Ca2H3NO6 (P-62m) / r²SCAN / mass density 2.774 g/cm³ / mean nearest-neighbour distance 1.312 Å / a-axis length 6.324 Å / c lattice constant 3.338 Å / ⟨d⟩ from the Ca site to its 15 NNs 2.628 Å
AuCu3-type Bi3La / GGA-PBE / mass density 10.02 g/cm³ / mean nearest-neighbour distance 3.553 Å / a-axis length 5.025 Å / ⟨d⟩ from the Bi site to its 12 NNs 3.553 Å; vs measured: a = 4.99 Å
thallium lead iodide (Pm-3m) / GGA-PBEsol / mass density 5.618 g/cm³ / mean nearest-neighbour distance 3.337 Å / a-axis length 6.164 Å / ⟨d⟩ from the Tl site to its 12 NNs 4.359 Å; vs measured: TlPbI3 (Cmcm): density 6.6 g/cm³ (measured density)
ZnCdMg2Se4 (Cm) / GGA-PBE / mass density 4.207 g/cm³ / mean nearest-neighbour distance 2.549 Å / a-axis length 15.61 Å / b-axis length 4.230 Å / c lattice constant 7.325 Å / β (conventional cell) 117.7 °